Computed values

* rocksalt scandium nitride: optB86b-vdW DOS within ~0.2 eV of E_F 0.025 states/eV per atom
* CCr2 (P-3m1): MACE-MPA-0 (machine-learned potential) lowest Γ-point phonon frequency excluding acoustic modes (imaginary reported as negative) 244.8 cm^-1
* Nb5As6 (P63/mcm): r2SCAN ρ_calc 7.313 g/cm^3, mean distance to the closest neighbouring atom 2.598 Å, a 6.271 Å, unit-cell parameter c 12.19 Å, As-site bond length averaged over the 5 nearest neighbours 2.617 Å
* gamma-triphosphorus pentanitride (Imm2): PBE+D3(BJ) (remark: doubtful) hole conductivity effective mass (directional harmonic mean) 0.994 m_0
* TiGeSi (Fdd2): PBEsol DOS within ~0.2 eV of E_F 0.367 states/eV per atom
* MnCoNi6 (P4/mmm), (001)-plane biaxial strain: +1.6%: PBEsol mean atomic volume 10.8 Å³/atom
* Ni3O4 spinel: PBEsol mean atomic volume 9.2 Å³/atom
* IrAu (Pm-3m): rSCAN total magnetic moment per atom 0.45 μB/atom
* Cu2CrSnS4 (I-42m): PBE ρ_calc 4.277 g/cm^3, mean distance to the closest neighbouring atom 2.312 Å, a 5.659 Å, unit-cell parameter c 10.33 Å, Cr-site bond length averaged over the 4 nearest neighbours 2.230 Å
* 2H-molybdenum disulfide (P63/mmc), pressure: 1 GPa: GFN1-xTB (tight binding) (remark: doubtful: it relaxed to a cell whose proportions differ from the given one's by over 8%) mean atomic volume 17.6 Å³/atom [experiment: MoS2 (P63/mmc) at ambient pressure: volume 17.73 Å³/atom (diffraction)]
* Zn3S2Te (P3m1): Stillinger-Weber (force field) shear modulus (VRH average) 36.94 GPa, VRH-averaged elastic modulus E 99.25 GPa, elastic stiffness coefficient c11 190.5 GPa, elastic stiffness coefficient c12 94.97 GPa, elastic stiffness coefficient c13 69.05 GPa, elastic stiffness coefficient c33 131.2 GPa
* LaLuO3 (P3m1): HSE06 theoretical energy band gap 5.76 eV [experiment: LaLuO3 (perovskite, Pnma): optical gap 5.6 eV]
* IrCu3Al8 (C222), (001)-plane biaxial strain: +2%: MACE-MPA-0 (machine-learned potential) mean atomic volume 15.5 Å³/atom
* Ge2SSe, sheet, +1% uniaxial strain along a shortest lattice vector: LAK theoretical lowest direct bandgap 1.345 eV
* ordered Cd0.25Zn0.75S (P3m1): PBE+D3 (remark: doubtful: it includes the strain energy of another functional's geometry) E_f -0.83 eV/atom
* ordered Cd0.5Zn0.5S (P63mc): LDA mean atomic volume 21.4 Å³/atom
* Pt (Fm-3m), +0.8% biaxial strain in the (001) plane: PBEsol DOS within ~0.2 eV of E_F 1.790 states/eV per atom, Fermi-surface average of v_F 4.280 10⁵ m/s, energy relative to the unstrained structure 1.386 meV per atom, average in-plane stress (tensile positive) 1.936 GPa
* AuCuAl2 (P-3m1): PET-OMAD-S (machine-learned potential) elastic stiffness coefficient c11 104.6 GPa, elastic stiffness coefficient c12 110.9 GPa, elastic stiffness coefficient c13 79.19 GPa, elastic stiffness coefficient c33 200.3 GPa, elastic stiffness coefficient c44 52.79 GPa
* cubic dititanium carbide: r2SCAN (remark: doubtful: it includes the strain energy of another functional's geometry) E_f -0.78 eV/atom
* ordered KTa0.5Nb0.5O3 (R3m), (0001)-plane biaxial strain: -2.25%: rev-vdW-DF2 (remark: doubtful) hole conductivity effective mass (directional harmonic mean) 1.512 m_0
* Na4H3F (Pm-3m), +1% uniaxial strain along [110], other dimensions held: rev-vdW-DF2 effective mass of electrons 0.43 m_0
* Ba2TiSnO6 (P4/mmm): rSCAN theoretical energy band gap 2.87 eV
* barium titanate (Amm2), (001)-plane biaxial strain: -3%: HSE06 theoretical energy band gap 3.76 eV [experiment: unstrained BaTiO3 (tetragonal, P4mm): band gap 3.26 eV (298 K)]
* B3Al2Sb5 (I-4m2), (001)-plane biaxial strain: +0.5%: optB88-vdW theoretical energy band gap 0.22 eV
* Sr2SeSO2 (Cc): SevenNet-0 (machine-learned potential) shear modulus (VRH average) 15.29 GPa, VRH-averaged elastic modulus E 41.10 GPa, ω_max(Γ) of the simulation cell 751.8 cm^-1
* YAuOSe (R3m), lattice parameters set to YAgOSe values: PBEsol Fermi-surface average of v_F 1.880 10⁵ m/s
* AuIn4 (Ccce), (010)-plane biaxial strain: -1%: PET-MAD-S 1.6 (machine-learned potential) energy relative to the unstrained structure 0.957 meV per atom, average in-plane stress (tensile positive) -0.644 GPa
* sodium hexafluoroindate (Fm-3m): PBEsol effective mass of electrons 0.57 m_0
* Cs5RbBr6 (P-3m1), lattice parameters set to Cs5RbCl6 values: HSE06@PBE theoretical lowest direct bandgap 5.872 eV
* orthorhombic tridymite (SiO2) (C2221), +3% biaxial strain in the (100) plane: non-SCC DFTB (tight binding) energy relative to the unstrained structure 7.726 meV per atom, average in-plane stress (tensile positive) 2.859 GPa
* HgCuAl2O4 (P-6m2): PBE E_f -1.94 eV/atom
* antimony (P63/mmc): SCAN DOS within ~0.2 eV of E_F 0.640 states/eV per atom, Fermi-surface average of v_F 11.54 10⁵ m/s